Er2Te4O11 (C2/c): theory against experiment

Volume
- calculated, HSE06: 14.43 Å³/atom
- calculated, r2SCAN: 14.26 Å³/atom
- measured: 14.23 Å³/atom (diffraction)